DFT results

[DFT-LDA] TaNbC2 in P-6m2: V/N = 12.7 A^3/atom
[DFT (PBEsol)] RhRu5 in No. 164: V/N = 13.3 A^3/atom
[DFT (PBEsol)] CsCl-type RhIn in No. 221: V/N = 16.2 A^3/atom [expt.: volume = 16.32 Å³/atom (diffraction)]
[LAK] MgAg in No. 166: V/N = 19.8 A^3/atom [expt.: MgAg (Pm-3m): volume = 18.00 Å³/atom (diffraction)]
[rSCAN] PtLiF6 in No. 148, biaxially strained by -0.75% in the (0001) plane: V/N = 11.5 A^3/atom
[CHGNet 0.3.0 (machine-learned potential)] Fe2CaSrO6 in No. 123: V/N = 11.7 A^3/atom
[r2SCAN+D3(BJ)] NbHfSe4 in No. 10, at a pressure of 2 GPa: V/N = 22.2 A^3/atom
[DFT-LDA] InBSb2 in P-4m2: V/N = 24.5 A^3/atom
[DFT (PBEsol)] hexagonal-diamond Ge in P63/mmc, -1% uniaxial strain along [11-20]: V/N = 22.8 A^3/atom [expt.: unstrained Ge (Fd-3m): volume = 22.63 Å³/atom (298 K, diffraction)]
[rev-vdW-DF2] YGa2B3As6 in No. 156: V/N = 17.7 A^3/atom
[DFT (PBEsol)] rhombohedral double perovskite TaBiBa2O6, biaxially strained by -3% in the (10-10) plane: V/N = 15.2 A^3/atom
[DFT (PBE)] InYN2 in No. 166, at a pressure of 3 GPa: V/N = 13.7 A^3/atom
[r2SCAN meta-GGA] β-V2Zn2O7 in No. 12, -3.6% strain applied along the [100] axis: V/N = 12.0 A^3/atom [expt.: unstrained V2Zn2O7 (C2/m): volume = 12.71 Å³/atom (diffraction)]
[DFT (PBEsol)] Mg4CuSe5 in I4/mmm, -0.75% biaxial strain in the (001) plane: V/N = 19.2 A^3/atom
[PBE+D3(BJ)] SeS2 in No. 5, biaxially strained by -2% in the (010) plane: V/N = 23.4 A^3/atom
[DFT (PBEsol)] MoCrN2 in No. 166 (remark: not the ground state): V/N = 9.2 A^3/atom